Simulation summary

PBE+U run on lanthanum iron aluminum oxide (La2FeAlO6) in Fm-3m, cubic, pressurized to 3 GPa finished: magnetic moment = 0.5 μB per atom
r²SCAN run on MoZrTaSe6, sheet finished: magnetic moment = 0.2 μB per atom
PBE+U run on scandium bismuth iron oxide (ScBi2FeO6) in R3, rhombohedral, -0.5% equibiaxial strain in (0001) finished: magnetic moment = 0.5 μB per atom
LAK run on Co2FeAl intermetallic in Fm-3m, cubic finished: magnetic moment = 1.3 μB per atom; vs measured: saturation moment per atom = 1.35 μB (polycrystal, 4.2 K, SQUID magnetometry)
r²SCAN run on GdSn3 intermetallic in P4/mmm, tetragonal finished: magnetic moment = 0.0 μB per atom
PBE run on CoPd in P3m1, -1% biaxial strain in the (11-20) plane finished: magnetic moment = 1.1 μB per atom; vs measured: unstrained CoPd (alloy, Fm-3m): saturation moment per atom = 1.165 μB (magnetic induction)
PBE run on vanadium chromium oxide (V2CrO6) in I-42m, tetragonal finished: magnetic moment = 0.4 μB per atom
LDA run on Cs3MnBr5 in I4/mcm finished: magnetic moment = 0.6 μB per atom
vdW-DF-cx run on lanthanum scandium ruthenium oxide (LaSc2RuO6) in R3, rhombohedral, shear strain of +6.75% between the [0001] and [1-100] directions finished: magnetic moment = 0.1 μB per atom
PBE run on barium ruthenium niobium oxide (Ba2RuNbO6) in P4/mmm, tetragonal, pressurized to 1.5 GPa finished: magnetic moment = 0.0 μB per atom
r²SCAN run on VSeTe, two-dimensional crystal finished: magnetic moment = 0.4 μB per atom
r²SCAN run on barium magnesium vanadium oxide (BaMg2V2O8) in R-3, rhombohedral finished: magnetic moment = 0.0 μB per atom